First-principles data

Compound, Symmetry, Case, experiment, Theory, Remark, Ionization potential (IP) [eV]
B1 BaSe, -, "(110) surface, thickness t = 18.9 Å", "BaSe (cubic, Fm-3m): ionisation energy = 4.7 eV (298 K, photoelectric threshold)", HSE06@PBE, -, 4.50
ordered In0.5Al0.5Sb, No. 160, "(11-20) surface, thickness t = 6.7 Å", -, GGA-PBE, -, 4.73
CoLiPO4, No. 82, "(100) surface, thickness t = 4.8 Å", -, WC, -, 5.28
Si2GeSn, P3m1, "(11-20) surface, 4.0 Å film, hydrogen-capped", -, GGA-PBEsol, -, 5.42
ordered Sc0.5Ga0.5N, No. 156, "(11-20) surface, thickness t = 8.4 Å", -, HSE, -, 4.95
SnPbSTe, No. 160, "(11-20) surface, thickness t = 8.8 Å", -, r²SCAN, -, 4.73
cadmium arsenide (CdAs), No. 61, "(010) surface, thickness t = 11.7 Å", -, PBEsol+D3(BJ), -, 4.63
ordered Hf0.75Zr0.25S2, No. 10, "isolated sheet, 2-layer", -, LDA, -, 6.48
ordered PbS0.6Se0.4, No. 71, "(010) surface, thickness t = 9.2 Å", -, PW91, -, 4.52
yttrium scandium chloride (YScCl6), No. 146, "isolated sheet, 2-layer", -, GGA-PBE, doubtful: the reference from which the result counts may be unsound, 8.31
Ta2O5, Pmmn, "(010) surface, 19.5 Å film", -, GGA-PBEsol, -, 5.64
tetragonal TiSrO3, No. 140, "(100) surface, thickness t = 11.0 Å", "TiSrO3 (cubic perovskite, Pm-3m): ionisation energy = 7.5 eV ((001) face, photoelectron spectroscopy)", HSE, -, 7.28
ferroelectric orthorhombic HfO2, -, "(100) surface, thickness t = 10.4 Å", -, GGA-PBEsol, -, 7.18
2H β-GaSe, -, "isolated sheet, 3-layer", GaSe (P-6m2): ionisation energy = 5.4 eV (ultraviolet photoemission in ultrahigh vacuum), PBE+D3(BJ), -, 5.30
ordered Ga0.5In0.5Sb, No. 156, "(11-20) surface, thickness t = 6.6 Å", -, LDA, -, 5.11
PVC2, -, isolated sheet, -, optB88-vdW, doubtful, 6.42
magnesium cadmium zinc sulfide (MgCdZn2S4), No. 8, "(010) surface, thickness t = 9.8 Å", -, HSE, -, 6.85
α-GeSe, Pnma, "sheet, 4 layers", "GeSe (orthorhombic (GeS-type, Pnma)): ionisation energy = 5.47 eV (photoemission)", SCAN, -, 4.72
NaNbO3, R3c, "(11-20) surface, 5.4 Å film", -, GGA-PBE, -, 5.58
ordered AlP0.5As0.5, No. 31, "(100) surface, thickness t = 5.9 Å", -, WC, -, 5.38
diamond cubic Sn, -, "(110) surface, 9.3-Å-thick slab passivated with hydrogen", -, GGA-PBEsol, -, 4.51
Zn2HgSeTe2, No. 44, "(100) surface, thickness t = 6.4 Å", -, GGA-PBEsol, -, 5.19
HfTiS2Se2, Pm, "sheet, 2 layers", -, r2SCAN+rVV10, -, 5.68
2H-WSSe, -, "isolated sheet, 3-layer", -, r2SCAN+D3(BJ), doubtful, 5.83
zircon-type ThSiO4, -, "(110) surface, thickness t = 7.6 Å", -, LDA, -, 7.27
lead tin telluride (PbSnTe2), No. 123, "(110) surface, thickness t = 13.0 Å", -, PW91, -, 4.40
zinc-blende Si0.5Ge0.5, -, "(110) surface, 7.9-Å-thick slab passivated with hydrogen", -, RPBE, -, 4.59
ordered K0.4Na0.6Cl, No. 139, "(100) surface, thickness t = 6.3 Å", -, r²SCAN, -, 6.13
r-BN, No. 160, "isolated sheet, 2-layer", -, HSE06@PBE, doubtful, 6.55
alpha-PbF2, Pnma, "(010) surface, 3.9 Å film", -, LAK, -, 7.13
potassium yttrium silver oxide (KY2AgO4), No. 12, "(010) surface, thickness t = 5.1 Å", -, GGA-PBE, -, 3.24
MoWSeTe3, No. 11, "isolated sheet, 1-layer slab", -, optB88-vdW, doubtful, 4.91